Computed values

Calculations on La₂Pb₂O₇ (No. 227) with r²SCAN+rVV10 yield a B0 of 151 GPa.
With r2SCAN meta-GGA, we obtain for CuHf₁₀C₈S₄ (No. 10) a B0 of 159 GPa.
In experiments on PdTe2 (P-3m1), the bulk modulus is 102 GPa (trigonal CdI2 type, high-pressure X-ray diffraction). With r²SCAN+rVV10, we obtain for PdTe₂ (No. 164) a B0 of 63 GPa.
Calculations on V₄TiO₁₂ (No. 198) with r²SCAN+U yield a B0 of 62 GPa.
Calculations on Sr2CaONF (Imm2) with r2SCAN meta-GGA yield a B0 of 80 GPa.
Calculations on ZnMo₂NbN (No. 129) with DFT (PBEsol) yield a B0 of 214 GPa.
With r2SCAN meta-GGA, we obtain for Ca5La5Ge6 (Amm2) a B0 of 48 GPa.
Calculations on Al₉Co₁₀Mn (No. 1) with r2SCAN meta-GGA yield a B0 of 167 GPa.
Calculations on Fe₁₁YSi (No. 129) with DFT (PBEsol) yield a B0 of 155 GPa.
Calculations on W₃Mg₄O₁₄ (No. 2) with r²SCAN+U yield a B0 of 128 GPa.
With r²SCAN+U+rVV10, we obtain for MoSiO₅ (No. 13) a B0 of 54 GPa.
Calculations on Au₂BaO₄ (No. 62) with r2SCAN meta-GGA yield a B0 of 52 GPa.
Calculations on Cs₂S₂ (No. 55) with r²SCAN+rVV10 yield a B0 of 18 GPa.
With r2SCAN meta-GGA, we obtain for V2WS4 (P-1) a B0 of 93 GPa.
With r2SCAN meta-GGA, we obtain for AlNi₂Si (No. 225) a B0 of 203 GPa.
With r²SCAN+rVV10, we obtain for H₁₂O₃Cd₃Cl₄I₆F₂ (No. 8) a B0 of 16 GPa.